Simulation summary

MgLa2O4 in I4/mmm was studied in GGA-PBE, where its calculated E_g equals 2.43 eV. InTe in P6_3/mmc was studied in B3LYP, where its calculated E_g equals 1.18 eV. Experiment gives InTe (P63/mmc) a band gap of 2.1 eV (film, 1 layer, scanning tunnelling spectroscopy). MgZn2Se3 in Imm2 (+3% uniaxial deformation along [001]) was studied in HSE06@PBE, where its calculated E_g equals 2.59 eV. HgInAlTe4 in I-4 was studied in HSE06@PBE, where its calculated E_g equals 1.67 eV. Within GGA-PBE, SiTi in I-4m2 (at the lattice parameters of SiSn) is found to have a calculated E_g of 0.00 eV. In experiments on unstrained SiTi (Pnma), the band gap is 0 eV (metallic, no gap). Within DFT-LDA, CHf2O6 in C2 is found to have a calculated E_g of 3.90 eV. Within DFT-LDA, AlSb is found to have a calculated E_g of 1.17 eV. Experimentally, it has a band gap of 1.65 eV (indirect). Within r2SCAN meta-GGA, W4GeSi7 in Amm2 is found to have a calculated E_g of 0.00 eV. Sc3GaN4 in Pm was studied in GGA-PBE, where its calculated E_g equals 1.16 eV. Within HSE06 hybrid DFT, CuGeO2 in P4/nmm (at the lattice parameters of SnGeO2) is found to have a calculated E_g of 0.00 eV. Within GGA-PBE, greenockite (CdS) (+3% (0001) biaxial strain) is found to have a calculated E_g of 0.97 eV. In experiments on unstrained CdS (P63mc), the band gap is 2.42 eV. AgTlTe in Pnma (+0.8% (001) biaxial strain) was studied in HSE06@PBE, where its calculated E_g equals 1.14 eV. Within PBE+rVV10L, CdZnTe2 in R3m (-1% biaxial strain in the (0001) plane) is found to have a calculated E_g of 0.58 eV. Within HSE06@PBE, CaZnSeTe in P3m1 is found to have a calculated E_g of 2.29 eV. WMoS4 in P-6m2 (+3% uniaxial deformation along [11-20]) was studied in GW (G₀W₀@LDA), where its calculated E_g equals 1.27 eV. In experiments on unstrained WMoS4 (alloy, P63/mmc), the band gap is 1.4 eV (photoluminescence at ambient conditions). Within GW (G₀W₀@PBE), GaAlPAs in P3m1 (-0.5% biaxial strain in the (0001) plane) is found to have a calculated E_g of 1.69 eV.